First-principles data

Ni4CoFeTa2 (space group No. 65) was studied in DFT-PBEsol, where its magnetic moment per atom equals 0.28 μB per atom. Within DFT-PBEsol, ZrCu2In (space group Fm-3m) (at 8 GPa) is found to have a lattice parameter a of 6.234 Å, a D_calc of 9.132 g/cm3, a mean nearest-neighbour distance of 2.700 Å, a shortest Zr nearest-neighbour distance of 2.700 Å, a maximum first-shell bond length around zirconium of 2.700 Å and a volume change of -5.193 %. In experiments on ZrCu2In (Fm-3m) at ambient pressure, a = 6.37 Å (diffraction). Within r²SCAN+SOC, Ga2In3As2P3 (space group No. 160) is found to have a cell volume per atom of 24.6 Å3/atom. LiTiRhSn (space group F-43m) was studied in DFT-PBEsol (remark: doubtful), where its directionally averaged hole effective mass (harmonic mean) equals 1.088 m₀. Within DFT-HSE06, CdTe (-1.6% uniaxial strain along [110]) is found to have a softest optical mode frequency at q = 0 (negative if unstable) of 136.7 1/cm. KSbS (space group P21/m) was studied in DFT (LDA), where its CBM effective mass equals 0.18 m₀. rhombohedral graphite (C) was studied in rev-vdW-DF2, where its softest optical mode frequency at q = 0 (negative if unstable) equals 852.1 1/cm. Ag2CdSiS4 (space group Pmn21) (+3.6% shear strain between [010] and [100]) was studied in DFT-HSE06 (remark: without LO-TO splitting), where its highest optical phonon frequency at Γ equals 528 1/cm. Within AFQMC, SrCa2Se3 (space group Immm) is found to have a cohesive energy (E_coh) of 4.521 eV/atom. YLa2Ag (space group No. 123) was studied in DFT-HSE06 (remark: without LO-TO splitting), where its highest optical phonon frequency at Γ equals 141 1/cm. Within DFT-HSE06, Pd2HfLu (space group No. 6) is found to have a theoretical band gap of 0.00 eV. HfWS2Te2 (space group P-6m2) was studied in DFT (LDA), where its C44 equals 13.18 GPa and its ν (Hill average) equals 0.269.